tetragonal ordered CuGa0.5Al0.5Te2 [I-4, no. 82], Ge dopant on an Al site (GeAl), 1 in every 4 substituted / DFT (r2SCAN) / cell length a 6.055 angstrom / c-axis lattice parameter 12.05 angstrom / average of the 4 shortest interatomic distances from the doping site 2.759 angstrom / per-atom volume change ΔV/V_0 0.849 %
Cs2NaMnH6 [P-3m1], neutral Cs interstitial, 60-atom cell / optB88-vdW / calculated maximum bandgap in the neighbourhood of the Fermi energy 0.739 eV / calculated gap between the highest occupied and lowest unoccupied levels 0.000 eV
tetragonal LaIrRhSb2 [P4/nmm, no. 129] / SevenNet-l3i5 (machine-learned potential) / bulk modulus B 110 GPa
Hf2Zn2Ga [Cmmm] / optB88-vdW / density of states within about 0.2 eV of the Fermi energy 0.455 states/eV per atom
Sc7NiCl12 [R-3], Zr substituting for Sc (next to 6 Cl), 1 in 14 / SOGGA11 / M_tot per cell 3 μB / largest local spin magnetic moment μ_spin 1.063 μB
AgAsO3 [C2/m], (110) surface, 16.3 Å film / HISS / calculated E_g (direct) 2.986 eV
monoclinic TaV5C6 [C2/m, no. 12], (010) surface, t_film = 8.9 Å / DFT (r2SCAN) / surface energy γ 3.13 J m⁻²
orthorhombic ordered Cd0.4Hg0.6S0.6Se0.4 [Imm2, no. 44], (010) surface, t_film = 8.5 Å / DFT-PBEsol / surface energy γ 0.26 J m⁻²
orthorhombic HfTi2NbN4 [Cmmm, no. 65], Se dopant on a N site (SeN) (next to 2 Hf, 2 Nb and 2 Ti), 1 in every 16 substituted / r2SCAN-L / density of states within about 0.4 eV of the Fermi energy 0.376 states/eV per atom
monoclinic ScSbO4 [C2/c, no. 15], neutral Sb vacancy (VSb), 24-site supercell / LAK / calculated maximum bandgap in the neighbourhood of the Fermi energy 2.240 eV / calculated gap between the highest occupied and lowest unoccupied levels 0.000 eV
cubic Ba3AsO [Pm-3m, no. 221] / SCAN+rVV10 / calculated band gap 0.00 eV
cubic silver(I) arsenate (Ag3AsO4) [P-43n, no. 218], Al dopant on an Ag site (AlAg), 16.7% Al-doped / hybrid DFT (HSE06) / density of states within about 0.4 eV of the Fermi energy 0.187 states/eV per atom
Ca3Cu2Al7 [C2/m] / DFT (LDA) / density of states within about 0.4 eV of the Fermi energy 0.386 states/eV per atom
monoclinic Ba4PtPdBr2 [P2/m, no. 10], neutral Pd vacancy (VPd), 32-atom supercell, elemental reference states / DFT (r2SCAN) / formation energy E_f 1.28 eV
orthorhombic HfPdSi2 [Pmc21, no. 26], (010) surface, t_film = 13.9 Å / PET-OMAD-S (machine-learned potential) / surface energy γ 2.58 J m⁻²
orthorhombic TiSi4C5 [Imm2, no. 44], neutral C vacancy (VC) (next to 2 Si and 2 Ti), 50-site supercell / DFT-PBEsol / calculated maximum bandgap in the neighbourhood of the Fermi energy 0.468 eV / calculated gap between the highest occupied and lowest unoccupied levels 0.468 eV
orthorhombic Cd2ZnSe3 [Imm2, no. 44], Cu dopant on a Cd site (CuCd), 1 in every 10 substituted / DFT (r2SCAN) / calculated maximum bandgap in the neighbourhood of the Fermi energy 1.049 eV / calculated gap between the highest occupied and lowest unoccupied levels 0.000 eV; vs expt.: undoped Cd2ZnSe3 (alloy, P63mc): band gap 1.99 eV (295 K, photoluminescence)
triclinic CaPdZn11 [P-1, no. 2], Al dopant on a Zn site (AlZn) (next to 1 Ca, 1 Pd and 12 Zn), 1 in every 22 substituted / DFT (r2SCAN) / cell length a 5.126 angstrom / unit-cell parameter b 6.711 angstrom / c-axis lattice parameter 6.817 angstrom / average of the 14 shortest interatomic distances from the doping site 2.898 angstrom / per-atom volume change ΔV/V_0 0.183 %
PdNiAu2Sn6 [P21/c], (010) surface, 12.8 Å film / DFT-PBEsol / density of states within about 0.2 eV of the Fermi energy 0.448 states/eV per atom
monoclinic Ca4LaB3O10 [Cm, no. 8], S dopant on an O site (SO) (site 2 of 6), 1 in every 20 substituted / SevenNet-0 (machine-learned potential) / substitution energy 3.74 eV
monoclinic AuCuF6 [P21/c, no. 14], (010) surface, t_film = 8.3 Å / DFT (LDA) (remark: doubtful: it includes the strain energy of another functional's geometry) / surface energy γ 0.89 J m⁻²
tetragonal Mn2AlSi [I4/mmm, no. 139], (100) surface, t_film = 3.7 Å / SOGGA (remark: doubtful) / density of states within about 0.2 eV of the Fermi energy 1.028 states/eV per atom / near-E_F spin polarization -43.30 %
Pb5Ge3O11 [P3], Bi substituting for Pb (site 7 of 9), 1 in 15 / hybrid DFT (HSE06) (remark: doubtful) / M_tot per cell 0.500 μB / largest local spin magnetic moment μ_spin 0.019 μB
Sc3In2GaN6 [P-3m1] / DFT (r2SCAN) / cell length a 3.194 angstrom / c-axis lattice parameter 15.57 angstrom
orthorhombic TlCuZrSe3 [Cmcm, no. 63] / DFT (LDA) (remark: doubtful: it includes the strain energy of another functional's geometry) / formation enthalpy -0.86 eV per atom
tetragonal Zr4CuAs [P4/mcc, no. 124] / DFT-PBEsol / stiffness matrix element C33 189.1 GPa / stiffness matrix element C44 76.29 GPa / ν_H 0.313 / longitudinal sound velocity v_l (polycrystalline) 5.198 km s⁻¹ / transverse acoustic velocity v_T in polycrystalline form 2.711 km s⁻¹ / Debye temperature (elastic) 339.0 K
orthorhombic Ga3NAsSb [Imm2, no. 44] / SevenNet-0 (machine-learned potential) / softest optical mode frequency at q = 0 (negative if unstable) 48.63 cm-1
Hf2Fe2Cu [C2/c] / DFT (r2SCAN) / density of states within about 0.4 eV of the Fermi energy 0.942 states/eV per atom
TiWO3 [C2/m], (100) surface, 10.4 Å film / hybrid DFT (HSE06) / E_vac − E_F 3.76 eV
orthorhombic In2Al2NAs3 [Amm2, no. 38], neutral As vacancy (VAs) (site 2 of 2), 32-atom supercell, elemental reference states / MS1 (remark: doubtful: it includes the strain energy of another functional's geometry) / formation energy E_f 0.99 eV
orthorhombic Cr2Fe [Fmmm, no. 69] / DFT-PBEsol / density of states within about 0.2 eV of the Fermi energy 0.876 states/eV per atom / mean Fermi velocity ⟨v_F⟩ 3.804 10⁵ m/s / near-E_F spin polarization 10.51 % / Hill shear modulus 121.5 GPa / Young's modulus E in the Hill approximation 315.3 GPa / largest local spin magnetic moment μ_spin 1.874 μB
rhombohedral yttrium bromide (YBr3) [R-3, no. 148], free-standing 2D crystal, 3L / HISS / calculated band gap 5.71 eV